## AlBaGaO4 (space group Cc)
DFT-r2SCAN results
average ε∞: 3.020
mean long-wavelength refractive index: 1.738

## K2GeBr4 (space group C2/m), -1% biaxial strain in the (001) plane
BEEF-vdW results
mean atomic volume: 33.8 Å³ per atom

## CSi5 (space group P3m1)
DFT-r2SCAN results
formation energy from the elements: 0.27 eV/atom

## sodium azide (NaN3) (space group R-3m)
PET-OMat-S (machine-learned potential) results
mean atomic volume: 15.2 Å³ per atom

## Ge3Si (space group R3m)
DFT-PBEsol results
polycrystalline shear modulus in the Voigt-Reuss-Hill approximation: 53.09 GPa
polycrystalline Young's modulus (Hill): 128.7 GPa
C11: 153.0 GPa
C12: 39.75 GPa
C13: 30.78 GPa

## GeIr2Sb (space group Pmc21)
DFT-r2SCAN results
DOS near EF (about ±0.2 eV): 0.149 states/eV per atom

## AsGa3InP3 (space group Amm2)
r2SCAN+D3(BJ) results
theoretical Eg: 1.33 eV

## Al2PSb (space group R3m)
PET-OMAD-S+D3(BJ) (machine-learned potential) results
remark: without LO-TO splitting
highest Γ-point phonon frequency: 431 cm^-1

## AsCsLi4PRb (space group Pmm2)
MVS results
remark: doubtful
directional harmonic mean hole mass ⟨1/mh*⟩⁻¹: 0.544 m0

## AlFe2V (space group Fm-3m)
PET-OMat-S (machine-learned potential) results
formation energy from the elements: -0.43 eV/atom

## Br5Ca2ClLi2 (space group P1)
SevenNet-0 (machine-learned potential) results
polycrystalline shear modulus in the Voigt-Reuss-Hill approximation: 8.16 GPa
polycrystalline Young's modulus (Hill): 21.28 GPa
highest Γ-point phonon frequency of the simulation cell: 244.7 cm^-1
LiCaCl3–LiCaBr3 mixing energy (R3c endmembers as reference): 1.687 meV atom⁻¹
Poisson's ratio νH in the Hill approximation: 0.304
polycrystalline P-wave velocity: 3.061 km/s

## AgCuIn4 (space group P4/mmm)
DFT-HSE06 results
DOS near EF (about ±0.2 eV): 0.306 states/eV per atom

## CuRu2Ti6Zn3 (space group Cmmm)
DFT-PBEsol results
DOS near EF (about ±0.4 eV): 0.725 states/eV per atom
polycrystalline shear modulus in the Voigt-Reuss-Hill approximation: 55.47 GPa
polycrystalline Young's modulus (Hill): 148.7 GPa
highest Γ-point phonon frequency of the simulation cell: 291.1 cm^-1
Ti2RuZn–Ti2CuZn mixing energy (P4/mmm endmembers as reference): -2.101 meV atom⁻¹
Poisson's ratio νH in the Hill approximation: 0.341

## GaIrRhSc (space group F-43m)
DFT-r2SCAN results
mean atomic volume: 14.9 Å³ per atom

## Cd2MgSe3 (space group Imm2)
DFT-HSE06 results
theoretical minimum vertical band gap: 2.144 eV

## Au2SbSn (space group R3m)
DFT-PBEsol results
Debye temperature from elastic wave velocities: 132.5 K

## TiAgZnGa (space group Pmmm)
DFT-PBEsol results
remark: without LO-TO splitting
highest Γ-point phonon frequency: 264 cm^-1

## BaNNbO2 (space group P4mm), using the SrNbNO2 cell parameters
TPSSh results
theoretical minimum vertical band gap: 2.944 eV

## AlIr2Mn (space group Fm-3m), using the MnCo2Al cell parameters
DFT-PBEsol results
frequency of the lowest Γ-point optical mode (negative values denote imaginary frequencies): 222.7 cm^-1

## K2BaO2 (space group P-3m1)
DFT-PBEsol results
C33: 18.08 GPa
C44: 24.44 GPa
Poisson's ratio νH in the Hill approximation: 0.247
polycrystalline P-wave velocity: 3.529 km/s
isotropic aggregate VS: 2.046 km/s
Debye temperature from elastic wave velocities: 244.3 K

## Si4TaTiV2 (space group Pmm2)
MS2 results
remark: doubtful: it includes the strain energy of another functional's geometry
formation energy from the elements: -0.27 eV/atom

## AlIrMnPt (space group F-43m)
DFT-HSE06 results
DOS near EF (about ±0.2 eV): 0.198 states/eV per atom
spin polarization P close to the Fermi level: 80.19 %
largest local spin magnetic moment μ_spin: 4.202 μ_B

## CaAsH (space group P21/m), on the lattice of SrAsH
PBEsol+SOC results
theoretical Eg: 0.49 eV

## stannite-type copper zinc germanium selenide
DFT-r2SCAN results
unit-cell parameter a: 5.579 Å
c-axis lattice parameter: 11.19 Å
density: 5.541 g/cm3
average nearest-neighbor distance ⟨dNN⟩: 2.405 Å
min. Zn–1NN distance: 2.477 Å
longest Zn bond length in the first coordination shell: 2.477 Å
expt.: a = 5.62, c = 11.06 Å (stannite), density = 5.54 g/cm³ (tetragonal stannite, calculated from X-ray cell)

## AgAu2In (space group P4/mmm)
DFT-HSE06 results
theoretical Eg: 0.00 eV

## indium monosulfide (InS) (space group Pnnm), (001) biaxial strain, ε = +1.6%
PBE0-1/3 results
remark: doubtful: the result may owe much to the strain of another method's geometry
theoretical minimum vertical band gap: 3.511 eV
expt.: unstrained InS (orthorhombic, Pnnm): smallest direct gap = 2.58 eV (single crystal, 10 K, optical absorption)

## CdCu2SSnTe3 (space group Cm), pressurized to 1.5 GPa
DFT-r2SCAN results
mean atomic volume: 27.0 Å³ per atom

## AgCuGa2S3Te (space group Cm)
DFT-r2SCAN results
formation energy from the elements: -0.55 eV/atom

## AgGaP2SSe5 (space group P1)
PBEsol+D3(BJ) results
formation energy from the elements: -0.21 eV/atom

## BrCl2I3Y2 (space group P1)
rVV10 results
frequency of the lowest Γ-point optical mode (negative values denote imaginary frequencies): 36.74 cm^-1

## CHf2N3V2 (space group Pmm2)
DFT-PBEsol results
formation energy from the elements: -1.26 eV/atom

## FrK2TaO4 (space group I-42m)
HISS results
C13: 25.62 GPa
C33: 30.90 GPa
C44: 12.40 GPa
Poisson's ratio νH in the Hill approximation: 0.340
polycrystalline P-wave velocity: 3.025 km/s
isotropic aggregate VS: 1.489 km/s